Q: What does HSEsol give for IrTa in P4/nmm?
A: The calculated band gap is 0.00 eV.

In experiments on unstrained OTi6 (P-31m), the volume is 15.43 Å³/atom (diffraction).
Task: estimate the GFN1-xTB (tight binding) result for OTi<sub>6</sub> in P-31m ([0001] axis strained uniaxially by +1%).
Answer: volume 15.9 Å³/atom

Task: estimate the HSEsol result for Co<sub>6</sub>SeSnTe in I4mm (in the ferromagnetic phase).
Answer: density of states within about 0.4 eV of the Fermi level 0.197 states/eV per atom, spin polarisation near the Fermi level -1.14 % and largest spin moment on one atom 1.915 μB

Q: What does HISS give for ordered MnAl<sub>1.5</sub>Ga<sub>1.5</sub> in C222?
A: The calculated band gap is 0.00 eV.

Task: estimate the r2SCAN result for LaPtPdIn in P63mc.
Answer: energy of formation -0.96 eV/atom

Measurements on unstrained CoTi (Pm-3m) find a band gap of 0 eV (a metal, no gap).
Q: What does LDA (VWN) give for CoTi in Pm-3m ((110)-plane biaxial strain: -2%)?
A: The calculated band gap is 0.00 eV.

Task: estimate the optB86b-vdW result for Ag<sub>8</sub>CuSn<sub>3</sub> in P3m1 (under 2 GPa) (remark: doubtful).
Answer: density of states within about 0.4 eV of the Fermi level 0.356 states/eV per atom

Q: What does MACE-MPA-0 (machine-learned potential) give for ordered Sn<sub>0.5</sub>Ge<sub>0.5</sub>S<sub>2</sub> in P-42c?
A: The volume is 26.6 Å³/atom.

Task: estimate the SOGGA11 result for Au<sub>3</sub>V<sub>2</sub>Zn in P4/mmm (remark: not the ground state; doubtful).
Answer: density of states within about 0.2 eV of the Fermi level 0.971 states/eV per atom

Task: estimate the PBEsol result for Li<sub>2</sub>Sb<sub>4</sub>Sr<sub>3</sub>Zn<sub>2</sub> in P-3m1.
Answer: bulk modulus 40 GPa

Task: estimate the rSCAN result for Al<sub>5</sub>RhTa in P4/mmm.
Answer: energy of formation -0.48 eV/atom

Q: What does PBEsol give for MgMnNb<sub>6</sub> in Pm-3 (remark: without LO-TO splitting)?
A: The top optical phonon is 340 cm-1.

As measured, TbCuAs2 (P4/nmm) has a volume of 18.83 Å³/atom (293 K, diffraction).
Task: estimate the PBEsol result for terbium copper arsenide (TbCuAs2) in P4/nmm.
Answer: volume 17.9 Å³/atom

Q: What does HSE06 give for NaLi2LuP2 in P-3m1?
A: The energy of formation is -1.00 eV/atom.

Task: estimate the LDA result for HfSe<sub>6</sub>TiZr in P312 ((0001)-plane biaxial strain: +1.5%) (remark: doubtful: the gap is so narrow that the bands may be crossed or inverted).
Answer: calculated smallest direct gap 0.593 eV

Task: estimate the PBEsol result for BiCa<sub>2</sub>I in R-3m.
Answer: elastic Debye temperature 174.7 K